SrFe2O4 (P21/c): calculated and measured properties

### Volume
| source | value | notes |
|---|---|---|
| r2SCAN | 14.03 Å³/atom | calculated |
| r2SCAN+U | 14.42 Å³/atom | calculated |
| experiment | 14.32 Å³/atom | diffraction |